DFT results

Calculations on Cr2In (space group I4/mmm) with DFT-LDA yield an average DOS within approximately ±0.2 eV of the Fermi level of 0.935 states/eV per atom and an average electron speed at the Fermi level of 2.818 10⁵ m/s.

With r²SCANh, we obtain for Au4AsF (space group P-43m) a theoretical Eg^dir of 1.116 eV.

Calculations on β-SiC ([001], [110] shear strain component = +3%) with GW (G₀W₀@LDA) yield a theoretical energy band gap of 2.13 eV. Measurements on unstrained SiC (β (cubic, 3C), F-43m) find a band gap of 2.3 eV.

With rVV10, we obtain for L12 Cu3Ag (space group Pm-3m) an average DOS within approximately ±0.2 eV of the Fermi level of 0.282 states/eV per atom.

Calculations on cubic V₄GaTe₈ (space group F4̄3m, No. 216) with SevenNet-0 (machine-learned potential) yield a speed of sound (longitudinal, polycrystalline) of 2.177 km/s, a shear sound speed (polycrystalline) of 1.358 km/s and a Debye temperature from elastic constants of 147.6 K.

With PBEsol+D3(BJ), we obtain for orthorhombic CdCl₂ (space group Pbcn, No. 60) (remark: doubtful: it includes the strain energy of another functional's geometry) an E − E(Pnnm) of -1.43 meV/atom.

Calculations on trigonal ReRu (space group P3m1, No. 156) (-1.5% (0001) biaxial strain) with PET-OMat-S (machine-learned potential) yield a total energy per atom referenced to zero strain of 11.79 meV/atom and an avg. in-plane stress (+ = tension) of -9.525 GPa.

With PET-OMAD-S (machine-learned potential), we obtain for In3GaP4 (space group P-43m) (remark: without LO-TO splitting) a highest phonon wavenumber at q = 0 (without LO–TO splitting) of 326 cm^-1.

Calculations on orthorhombic Ge₂N₂O (space group Cmc2₁, No. 36) ((100) plane strained biaxially by -3.6%, remaining dimensions unchanged) with SevenNet-l3i5 (machine-learned potential) yield a total energy per atom referenced to zero strain of 22.54 meV/atom and an avg. in-plane stress (+ = tension) of -7.254 GPa.

Calculations on orthorhombic Co₃Ni₂Si₁₀ (space group Immm, No. 71) with SevenNet-l3i5 (machine-learned potential) yield a cell volume per atom of 12.9 Å³/atom.

With SCAN, we obtain for tetragonal CoNi₃Ge₂Si₂ (space group P4mm, No. 99) (-1.6% strain applied along the [001] axis) an average DOS within approximately ±0.2 eV of the Fermi level of 0.197 states/eV per atom.

With GGA-PBEsol, we obtain for monoclinic SbGaNP (space group Pm, No. 6) (+1.5% uniaxial deformation along [001], cell otherwise fixed) an average DOS within approximately ±0.2 eV of the Fermi level of 0.116 states/eV per atom, a total energy per atom referenced to zero strain of 1.122 meV/atom and a uniaxial stress σ (positive in tension) of 1.266 GPa.

Calculations on tetragonal HfMn₄Al₈ (space group I4/mmm, No. 139) ([110], [001] shear strain component = +2.25%) with DFT-LDA yield an average DOS within approximately ±0.4 eV of the Fermi level of 0.675 states/eV per atom.

With GGA-PBE, we obtain for hexagonal CaCu₅ (space group P6/mmm, No. 191) a unit-cell parameter a of 5.123 Å, a c-axis length of 4.047 Å, a D_calc of 6.460 g/cc and an avg. NN distance rNN of 2.581 Å. In experiments on CaCu5 (P6/mmm), a = 5.082, c = 4.078 Å.

With GGA-PBE, we obtain for rhombohedral MgCdSTe (space group R3m, No. 160) (-0.5% (112̄0) biaxial strain) (remark: without LO-TO splitting) a highest phonon wavenumber at q = 0 (without LO–TO splitting) of 260 cm^-1.

Calculations on hexagonal CoBi (space group P6₃/mmc, No. 194) with DFT-LDA yield an E_f of 0.12 eV per atom.